DFT results

Ruddlesden–Popper Sr<sub>4</sub>V<sub>3</sub>O<sub>10</sub> by r2SCAN meta-GGA (remark: the magnetic order is undecided) -> absolute DOS spin polarization at E<sub>F</sub> 98 %, energy by which FM order is favored over the best competing order -0.1 meV per magnetic atom
FeB-type LaSi by r²SCAN+rVV10 -> shear modulus G 42 GPa, Young's modulus 106 GPa
KCu<sub>4</sub>AsS<sub>4</sub> (P2<sub>1</sub>, No. 4) by r2SCAN meta-GGA -> E<sub>form</sub> -0.5 eV/atom
La3YO6 (Ia-3) by r2SCAN meta-GGA -> volume per atom 18 A^3/atom
ordered Hf<sub>0.875</sub>Ti<sub>0.125</sub>O<sub>2</sub> (P-1, No. 2) by r2SCAN meta-GGA -> ρ<sub>calc</sub> 9.49 g/cm^3, energy above the convex hull of competing phases 16 meV atom⁻¹, crystal binding energy relative to isolated atoms 7.67 eV/atom
K2GeSe3 (P-1) by r2SCAN meta-GGA -> E<sub>form</sub> -1.0 eV/atom
Cu2CdGeTe2S2 (C2) by a search for surface states (r²SCAN+rVV10) (remark: a narrow gap among heavy atoms, without spin-orbit coupling) -> computed extent of unoccupied surface states into the band gap 0.00 eV, computed energy by which filled surface states extend into the bandgap 0.00 eV, computed total in-gap energy width of surface states 0.00 eV
FeCoSi2 (P21) by DFT (PBEsol) (remark: 41% if the elements aren't told apart) -> Wulff area fraction of the main facet family 13 %
BiScO4 (P2/c), (101) surface by r²SCAN+rVV10 (remark: about 1.5 eV less on a face of like energy) -> semilocal EA 5.29 eV, semilocal ionisation potential IP = E<sub>vac</sub> − E<sub>V</sub> 7.16 eV
GdFe<sub>2</sub>GeC(112) surface (Cmcm, No. 63) by r2SCAN meta-GGA -> E<sub>surf</sub> 1.5 J m⁻²
SrAg<sub>6</sub>Ga<sub>2</sub> (P4/mmm, No. 123) by r²SCAN+rVV10 -> volume per atom 19 A^3/atom
SrNb2O6 (Pm-3) by G0W0@r²SCAN -> computed G0W0 band gap 2.98 eV [lab value: SrNb2O6 (P21/c): band gap = 4.18 eV (powder, UV-vis diffuse reflectance absorption edge)]
CaAu (Cmcm), (150) surface by r²SCAN+rVV10 -> E<sub>vac</sub> − E<sub>F</sub> 3.0 eV
Cu<sub>3</sub>In<sub>2</sub>GaSe<sub>6</sub> (C2, No. 5) by HSE06 hybrid DFT -> computed E<sub>gap</sub> 1.0 eV
olivine-type Mg2SiS4 (Pnma) by r2SCAN meta-GGA -> STH level depth 0.79 eV, STH binding energy 0.09 eV
Mg5Au2Cd4 (C2/m), neutral Cd vacancy, Cd-rich by r2SCAN meta-GGA -> defect formation enthalpy ΔH<sub>f</sub> 0.4 eV